Simulation summary

PtTiSi₂ (Pmn2₁) was studied in MACE-MPA-0 (machine-learned potential) (remark: without LO-TO splitting), where its maximum zone-center phonon frequency (no LO-TO splitting) equals 311 cm^-1.
SnTiSe₄ (P3m1) ((0001) biaxial strain, ε = +1%) was studied in LDA, where its energy relative to the unstrained structure equals 1.423 meV per atom and its mean in-plane stress (negative in compression) equals 1.048 GPa.
PbSiP₂ (R3m) was studied in PBE+D3(BJ), where its a-axis lattice constant equals 3.733 angstrom, its lattice constant c equals 25.30 angstrom, its crystallographic density Dx equals 4.849 g/cm^3, its mean NN distance equals 2.343 angstrom, its shortest Pb nearest-neighbour distance equals 2.630 angstrom and its largest Pb–ligand distance in the first coordination shell equals 2.630 angstrom.
Within LDA, CaZnO2 (P3m1) (remark: without LO-TO splitting) is found to have a maximum zone-center phonon frequency (no LO-TO splitting) of 542 cm^-1.
L10 PdFe (at a pressure of 5 GPa) was studied in PET-OMat-S (machine-learned potential) (remark: without LO-TO splitting), where its maximum zone-center phonon frequency (no LO-TO splitting) equals 264 cm^-1.
Within GGA-PBE, Cu₃Ti₄YO₁₂ (Im3̄) (uniaxial strain ∥ [111]: +1.6%) is found to have a net spin moment of 0.1 μB per atom.
Within HSE03, Li₂HN (R3m) is found to have a computed bandgap of 3.8 eV.
laitakarite (Bi₄Se₃) was studied in GFN1-xTB (tight binding), where its atomic volume equals 27 Å^3/atom. When it is measured, the volume is 30.08 Å³/atom (diffraction).
FeEu₃O (Pm3̄m) was studied in GGA-PBE (remark: doubtful), where its density of states N(E) averaged over approximately EF ± 0.2 eV equals 2.763 states/eV per atom and its spin polarization P close to the Fermi level equals 21.87 %.
Within r²SCAN, PbTiBa₂O₆ (Amm2) is found to have a formation enthalpy of -2.6 eV atom⁻¹.
Within LDA, Mo₂HfN₃ (P3̄m1) (remark: doubtful: it includes the strain energy of another functional's geometry) is found to have a formation enthalpy of -1.3 eV atom⁻¹.
A 2D sheet of V₂GeO₂ was studied in GGA-PBEsol, where its density of states N(E) averaged over approximately EF ± 0.2 eV equals 0.861 states/eV per atom and its spin polarization P close to the Fermi level equals 51.89 %.